DFT results

O substituting for N in Cu2NF [P-4m2] (1 in 8) was studied in GGA-PBE, where its density of states within about 0.4 eV of the Fermi energy equals 0.388 states/eV per atom. Within rVV10, Nb substituting for Mo in TaMoSe3Te [P3m1] (1 in 4) (remark: doubtful) is found to have a density of states within about 0.4 eV of the Fermi energy of 0.568 states/eV per atom. Within GGA-PBEsol, Pb substituting for Sn in Li2AgSn [Fm-3m] (1 in 8) is found to have a density of states within about 0.4 eV of the Fermi energy of 0.276 states/eV per atom. A15 niobium-tin was studied in GGA-PBE (remark: doubtful), where its density of states within about 0.4 eV of the Fermi energy equals 1.091 states/eV per atom. Within DFT-LDA, Co$_{2}$Pd [No. 187] is found to have a density of states within about 0.4 eV of the Fermi energy of 1.081 states/eV per atom, a degree of spin polarisation around E$_{F}$ of -59.97 % and a max. atomic spin moment m$_{s}$ of 1.859 μB. A Cd atom occupying an In lattice site (CdIn) (site 3 of 5) in La$_{3}$In$_{8}$Pb [No. 47] (12.5% Cd doping) was studied in r²SCAN (remark: doubtful), where its density of states within about 0.4 eV of the Fermi energy equals 0.440 states/eV per atom. Within GGA-PBEsol, a neutral Fe vacancy defect (VFe) in Na$_{2}$FeZnAs$_{2}$ [No. 115] (24-atom simulation cell) (remark: not the ground state) is found to have a density of states within about 0.4 eV of the Fermi energy of 0.521 states/eV per atom, a degree of spin polarisation around E$_{F}$ of -47.51 %, a net spin magnetic moment per cell of 9.514 μB and a max. atomic spin moment m$_{s}$ of 2.660 μB. An In atom occupying an Al lattice site (InAl) (next to 1 N) in GaAl$_{3}$N$_{3}$P [No. 156] (site fraction 1/12) was studied in LAK, where its density of states within about 0.4 eV of the Fermi energy equals 0.051 states/eV per atom. fcc cobalt was studied in GGA-PBE, where its density of states within about 0.4 eV of the Fermi energy equals 1.141 states/eV per atom, its degree of spin polarisation around E$_{F}$ equals -69.28 %, its max. atomic spin moment m$_{s}$ equals 1.660 μB, its direction-averaged Drude plasma frequency equals 7.458 eV and its product of resistivity and electron mean free path, averaged over directions equals 4.564 10⁻¹⁶ Ω m². As measured, Co (P63/mmc) has a plasma energy of 3.97 eV (Drude fit by eye to infrared optical constants) and a product of resistivity and mean free path of 12.2 10⁻¹⁶ Ω m² (film, by Fuchs' model, Fuchs-Sondheimer fit of resistivity against thickness). As measured, Co (cubic close-packed (fcc), nanocrystalline, Fm-3m) has an ordered moment of 1.8 μB (film, 21.6 nm, for Co, 300 K, SQUID magnetometry). Within WC, RuIr [P4/mmm] (remark: doubtful) is found to have a density of states within about 0.4 eV of the Fermi energy of 0.959 states/eV per atom. Within GFN1-xTB (tight binding), NbSi$_{6}$C$_{7}$ [No. 160] is found to have a density of states within about 0.4 eV of the Fermi energy of 0.233 states/eV per atom. PtNi$_{3}$Si$_{4}$ [No. 146] was studied in RPBE, where its density of states within about 0.4 eV of the Fermi energy equals 0.424 states/eV per atom.